First-principles data

Within GW (G0W0@PBEsol), Sb2O2BrI (P4mm) is found to have a calculated minimum vertical band gap of 2.497 eV. Within PBE+U, BaNi2V2O8 (barium nickel vanadate) (R-3) is found to have a largest on-site spin moment of 1.770 Bohr magnetons. Measurements on it find an ordered moment of 1.55 μB (for Ni, at 8 K, by neutron diffraction, on a powder).